Simulation summary

## alpha-cristobalite GeO2 (P4_12_12)
DSH results
theoretical band-gap energy: 8.0 eV
experiment: GeO2 (rutile, P42/mnm): band gap = 4.68 eV (10 K, optical absorption)

## Cu5Ge (R32), +0.8% biaxial strain in the (0001) plane
HSE06 results
DOS within ~0.2 eV of E_F: 0.237 states/eV per atom
strain energy: 1.313 meV per atom
mean in-plane stress (negative in compression): 1.960 GPa

## NbCuNi6 (Cmmm), at 2 GPa
PET-OMat-S (machine-learned potential) results
lowest optical-branch frequency at the BZ center (negative for an imaginary mode): 95.56 cm^-1

## CuAl5 (P-1), on the lattice of AgAl5
v2-sregTM results
DOS within ~0.2 eV of E_F: 0.363 states/eV per atom

## TiCoIrSn (I-4m2)
HISS results
atomic volume: 15 Å3/atom

## Mo2GeSi3 (P4/nmm)
HSE06 results
DOS within ~0.4 eV of E_F: 0.063 states/eV per atom

## RuCu2Al (F-43m)
HSE06 results
theoretical band-gap energy: 0.0 eV

## VPtO4 (I4_1md)
MACE-MPA-0 (machine-learned potential) results
remark: not the ground state
lowest optical-branch frequency at the BZ center (negative for an imaginary mode): 130.0 cm^-1

## V3Cu2 (I4/mmm), at 3 GPa
AM05 results
atomic volume: 12 Å3/atom

## KAgO2 (C2/c)
MS1 results
atomic volume: 20 Å3/atom

## TiTaHfRu3 (P3m1)
HSE06 results
ΔE_f: -0.8 eV/atom

## MgTi2Pt2 (Immm), on the lattice of MgSc2Pt2
PBEsol+DMFT results
largest long-lived d-shell local moment in the paramagnetic state: 0.522 μB
max. d-shell μ_inst: 1.702 μB
mass enhancement factor: 1.476

## Nb4B2SnTe (P-6m2), -1.2% uniaxial strain along [11-20]
PBEsol results
remark: without LO-TO splitting
top zone-centre optical mode: 644 cm^-1

## Fe2Co (P-3m1)
HSE06 results
net spin moment: 2.5 μB/atom

## cubic CeO2
r2SCAN results
unit-cell parameter a: 5.437 Å
ρ: 7.112 g/cm³
mean nearest-neighbor separation: 2.354 Å
minimum distance from Ce to its nearest neighbors: 2.354 Å
longest Ce bond length in the first coordination shell: 2.354 Å
experiment: a = 5.409 Å (fluorite type), density = 7.3 g/cm³ (approximate)

## Y2PtAu (Amm2), with the lattice vectors of Y2PtCu
LDA (VWN) results
DOS within ~0.2 eV of E_F: 0.601 states/eV per atom
average Fermi velocity: 4.557 10⁵ m/s